DFT results

| formula | space group | system | method | mean atomic volume [Å³ per atom] | expt. |
|---|---|---|---|---|---|
| MgRuAs₂ | R3m | - | PET-OMat-S (machine-learned potential) | 24 | - |
| NaBeSb | P6₃/mmc | -2.4% biaxial strain in the (0001) plane | SevenNet-0+D3(BJ) (machine-learned potential) | 22 | unstrained NaBeSb (P63/mmc): volume = 23.10 Å³/atom (diffraction) |